We ran r²SCAN+D3(BJ) on Te2SbAsCl2 [Cm] (on the lattice of Te2BiAsCl2) and found that its B_0 is 17 GPa.
We ran MACE-MPA-0 (machine-learned potential) on BaCuSO6 [P312] and found that its B_0 is 86 GPa.
We ran PET-OMat-S (machine-learned potential) on TiAl5TaRe2 [Cm] and found that its B_0 is 149 GPa.
We ran MACE-MPA-0 (machine-learned potential) on MgGaAlS3Se [Cm] and found that its B_0 is 40 GPa.
We ran LDA on TlGaSSe [P3m1] and found that its B_0 is 34 GPa.
When Cs2Rb2Mg4Sb3As [I4mm] is calculated with HSE06, the B_0 is 19 GPa.
When HgMnSeTe [P3m1] is calculated with SevenNet-0 (machine-learned potential), the B_0 is 43 GPa.
We ran EAM (force field) on TaW7 [Cmmm] and found that its B_0 is 293 GPa.
We ran PBEsol on Mo3Pt5 [Cmmm] and found that its B_0 is 293 GPa.
When Ni3Au3Ga2 [Pmmm] is calculated with PBEsol, the B_0 is 179 GPa.
When Cs2ThBr6 [Fm-3m] is calculated with PBEsol, the B_0 is 10 GPa.
We ran PBEsol on HgGeTeO6 [P312] and found that its B_0 is 126 GPa.
We ran r2SCAN on LaFe4Al8 [I4/mmm] (at 5 GPa) and found that its B_0 is 132 GPa.
We ran r²SCAN+D3(BJ) on ZrS2 [P63mc] and found that its B_0 is 37 GPa. In experiments on ZrS2 (P-3m1), the bulk modulus is 32.7 GPa (powder, synchrotron XRD without pressure medium).
We ran LDA on CdSnTe2 [P4/mmm] (on the lattice of PbSnTe2) and found that its B_0 is 31 GPa.
We ran PBEsol+U on CaNiBr6 [R-3] and found that its B_0 is 40 GPa.
When NaAlTe2 [P-3m1] is calculated with r2SCAN, the B_0 is 39 GPa.
When CoNi4Si10 [C2/m] is calculated with PET-OMat-S (machine-learned potential), the B_0 is 144 GPa.
We ran r2SCAN on NbMoIr2Co4 [Amm2] and found that its B_0 is 253 GPa.
We ran r2SCAN on NbMnPtAl [F-43m] (remark: doubtful: the cell is unstable against strain in DFT) and found that its B_0 is 147 GPa.
We ran MACE-MPA-0+D3(BJ) (machine-learned potential) on trigonal Se and found that its B_0 is 21 GPa. In the lab, it shows a bulk modulus of 9.1 GPa (hexagonal, 298 K).
We ran SevenNet-0 (machine-learned potential) on Cd3Hg2SeTe4 [R3m] and found that its B_0 is 35 GPa.
When SrV2O5 [Pmmn] is calculated with MACE-MPA-0 (machine-learned potential), the B_0 is 65 GPa.
When Cu4AlGaO7 [P63/mmc] is calculated with SevenNet-0 (machine-learned potential), the B_0 is 144 GPa.